Simulation summary

Calculations on VTi₃Si₃Ge in Pm, monoclinic with r2SCAN+SOC (remark: doubtful: it includes the strain energy of another functional's geometry) yield a heat of formation of -0.4 eV atom⁻¹.
With PBE, we obtain for K₃NaAu₈ in P3m1, trigonal a heat of formation of -0.3 eV atom⁻¹.
Calculations on Eu₃Au₈Sn₄ in P6₃mc, hexagonal with PBE+U yield a net magnetic moment μ of 1.4 μB per atom.
With WC, we obtain for hexagonal MoP a D(E) averaged from about 0.2 eV below to about 0.2 eV above EF of 0.404 states/eV per atom and an average Fermi velocity of 6.037 10⁵ m/s.
With SevenNet-0 (machine-learned potential), we obtain for MoP₂ in C2/m, monoclinic a bulk modulus B0 of 174 GPa. Measurements on MoP2 (Cmc21) find a bulk modulus of 238 GPa (equation-of-state fit to compression data).
Calculations on CdPTe₃ in C2/m, monoclinic (+2.4% biaxial strain in the (001) plane) with PBE+D3(BJ) yield an average volume per atom of 31 Å^3/atom.
With rigid-ion Morse (force field), we obtain for anatase-type ZrO₂ (-3% biaxial strain in the (110) plane, other dimensions held) an energy relative to the unstrained structure of 34.96 meV atom⁻¹ and a mean biaxial stress (tension positive) of -13.95 GPa.
Calculations on Na₂CuF₄ in P2₁/c, monoclinic with PBE+U yield a net magnetic moment μ of 0.1 μB per atom.
Calculations on GeZrO₄ in P2₁/m, monoclinic (+2% uniaxial strain along [010], other dimensions held) with TPSS yield a calculated minimum direct energy gap of 4.080 eV.
With PBE+D3(BJ), we obtain for Sn₄S₅Se₃ in P3m1, trigonal (+1% biaxial strain in the (0001) plane) an electron effective mass m* of 0.33 m_0.
With PBEsol, we obtain for LiC in Immm, orthorhombic a calculated energy band gap of 3.2 eV.
With GW (G₀W₀@PBE), we obtain for GaBN2 in R3m (at 20 GPa) a calculated minimum direct energy gap of 5.205 eV.
With PBEsol, we obtain for MgAl₂ZrO₆ in P4/mmm, tetragonal a bulk modulus B0 of 210 GPa.
Calculations on Sn₂Ge₃Si₃ in Cm, monoclinic (+2% uniaxial strain along [100]) with GLLB-SC yield a calculated minimum direct energy gap of 0.449 eV.
Calculations on tetragonal PtS with r2SCAN yield an average volume per atom of 19 Å^3/atom. As measured, it has a volume of 18.36 Å³/atom (diffraction).
With rSCAN, we obtain for Sr₂ZrTiO₆ in P4/mmm, tetragonal (remark: doubtful: it includes the strain energy of another functional's geometry) a heat of formation of -3.5 eV atom⁻¹.